Simulation summary

TaMo8 (I4/mmm, no. 139) (under 6 GPa) was studied in r2SCAN, where its volume equals 16 Å³ per atom.

CuAu-type CuInS2 (under biaxial strain of -1.6% in the (001) plane) was studied in rMS-RPBEl, where its volume equals 21 Å³ per atom. Experiment gives unstrained CuInS2 (I-42d) a volume of 21.22 Å³/atom (diffraction).

Within rSCAN, MnSnGe (I4mm) is found to have a volume of 19 Å³ per atom.

HfTi2Ga4 (Immm) (at 16 GPa) was studied in r2SCAN+SOC, where its volume equals 15 Å³ per atom.

Within r2SCAN+D3(BJ), InHBrI (P3m1, no. 156) is found to have a volume of 23 Å³ per atom.

Pb2Hf7O16 (R-3, no. 148) was studied in r2SCAN, where its volume equals 13 Å³ per atom.

La3Cu4Sn4 (I-43m, no. 217) was studied in r2SCAN, where its volume equals 23 Å³ per atom.

Within rev-vdW-DF2, Ge2SnCl7F (Cm, no. 8) is found to have a volume of 26 Å³ per atom.

Within r2SCAN, Cu2CdGeS3Te (Cm, no. 8) is found to have a volume of 22 Å³ per atom.

Within PBEsol, zinc-blende GaSb (under biaxial strain of -2.4% in the (001) plane) is found to have a volume of 28 Å³ per atom.

Within GFN1-xTB (tight binding), Pb5SnZnSe7 (R3m) (at 1.5 GPa) is found to have a volume of 24 Å³ per atom.

C3H6N8 (P-1, no. 2) (under 1 GPa) was studied in PET-OMat-S+D3(BJ) (machine-learned potential), where its volume equals 8 Å³ per atom. Measurements on C3H6N8 (P-1) at ambient pressure find a volume of 8.57 Å³/atom (150 K, diffraction).

Within PET-MAD-S 1.6+D3(BJ) (machine-learned potential), Ti4SnS10 (C2/m, no. 12) is found to have a volume of 20 Å³ per atom.

Within r2SCAN, ordered Ga0.8Al0.2P0.4As0.6 (Imm2, no. 44) is found to have a volume of 22 Å³ per atom.

Pt2Co4Pd (R3m) was studied in EAM (force field), where its volume equals 13 Å³ per atom.

CTe2 (Pbcn, no. 60) (under biaxial strain of +1.2% in the (001) plane) was studied in HSE06+D3, where its volume equals 39 Å³ per atom.